Computed values

NaGe2N3 [#36], -1.5% uniaxial strain along [010]
functional: HSE06@PBE
calculated minimum direct band gap: 3.789 eV

AgAlAs2P2 [#5]
functional: r2SCAN
calculated minimum direct band gap: 1.458 eV

In4AlP5 [#8]
functional: PBEsol+D3(BJ)
calculated minimum direct band gap: 1.157 eV
experimental value: Al0.2In0.8P (P63mc): band gap = 1.8 eV (nanostructure, 300 K, broad cathodoluminescence peak assigned to the shell)

SnSiO4 [#82]
functional: HSE06@PBE
calculated minimum direct band gap: 5.356 eV

Ba2ZrSnO6 [P4/mmm], on the lattice of Pb2ZrSnO6
functional: mBJ
calculated minimum direct band gap: 4.201 eV
experimental value: unstrained BaZr0.5Sn0.5O3 (alloy, Pm-3m): band gap = 4.2 eV (UV-vis diffuse reflectance at room temperature)

Ga2TeSe [#187], -3% uniaxial strain along [1-100], other dimensions held
functional: LDA
calculated minimum direct band gap: 0.193 eV
experimental value: GaTe0.5Se0.5 (alloy, monoclinic, C2/m): band gap = 1.8 eV (nanostructure, photoluminescence)

SnSi3 [#156]
functional: B3LYP
calculated minimum direct band gap: 1.373 eV

γ-lithium orthophosphate
functional: mBJ
calculated minimum direct band gap: 8.569 eV
experimental value: optical gap = 8.16 eV (single crystal, 293 K, optical absorption edge at K = 100 cm-1)

SnNF [#216]
functional: GW (G₀W₀@PBE)
calculated minimum direct band gap: 0.818 eV

Ge3Si3N8 [#146], -3.6% biaxial strain in the (0001) plane
functional: PBEsol+D3
calculated minimum direct band gap: 3.266 eV

Ba2ScTaO6 [#25]
functional: SCAN
calculated minimum direct band gap: 2.028 eV
experimental value: Ba2ScTaO6 (Fm-3m): band gap = 4.66 eV (powder, diffuse reflectance)

Y2InGaO6 [#187]
functional: HSE06@PBE
calculated minimum direct band gap: 3.958 eV